Calculated properties

hcp Cd (P63/mmc); HSE06+D3; volume 20 Å³ per atom [lab value: volume = 21.59 Å³/atom (diffraction)]
MnO₃Si clinopyroxene; r2SCAN+U (remark: in its own antiferromagnetic order); net moment 0.0 μB per atom
AlB2-type B₂U; LDA; energy of formation -0.6 eV per atom [lab value: formation enthalpy = -164.5 kJ/mol (298 K)]
Th3N4 (R-3m); GGA-PBE; calculated least direct gap 1.91 eV
chalcopyrite CdSiAs2 (I-42d); RPBE (remark: of the electrons alone, at long wavelengths); refractive index 3.78; birefringence 0.0805
K2Si2O5 (Cc); PBE0; lattice constant a 16.677 Å; lattice constant b 11.305 Å; lattice constant c 10.035 Å; cell angle β 116.66 degrees
orthorhombic Mn₂O₄Si (Pnma); r²SCAN; lattice constant a 10.530 Å; lattice constant b 6.249 Å; lattice constant c 4.891 Å [lab value: a = 10.596, b = 6.257, c = 4.902 Å (diffraction, on the paper's own axes)]
Ca₃Fe₂O₁₂Si₃ garnet; BEEF-vdW; volume 11 Å³ per atom [lab value: volume = 10.95 Å³/atom (200 K, diffraction)]
CrSb2 (Pnnm); PBE+U; lattice constant a 6.409 Å; lattice constant b 7.232 Å; lattice constant c 3.280 Å [lab value: a = 6.034, b = 6.866, c = 3.266 Å (polycrystal, X-ray diffraction, on the paper's own axes)]
AlCl3 (C2/m); r2SCAN0; energy of formation -1.8 eV per atom [lab value: formation enthalpy = -691 kJ/mol, or -1.79 eV/atom (293 K)]
orthorhombic CrK₂O₄ (Pnma); PBE+D3; electronic permittivity 2.78
orthorhombic CaN₂Si; GGA-PBE; lattice constant a 5.164 Å; lattice constant b 10.275 Å; lattice constant c 14.858 Å [lab value: a = 5.123, b = 10.207, c = 14.823 Å (150 K, diffraction, on the paper's own axes)]
pyrite FeS₂; PBEsol, at 300 K with vibrations, on the crystal relaxed again in that; volume 13 Å³ per atom [lab value: volume = 13.24 Å³/atom (diffraction)]
B19 PtTi; r2SCANh; volume 15 Å³ per atom [lab value: PtTi (Pm-3m): volume = 16.26 Å³/atom (diffraction)]
CuAl2-type FeGe₂; BEEF-vdW, with its ensemble's spread; energy of formation 0.0 eV per atom
monoclinic K₂O₄W (C2/m); r²SCAN; volume 18 Å³ per atom [lab value: volume = 18.36 Å³/atom (diffraction)]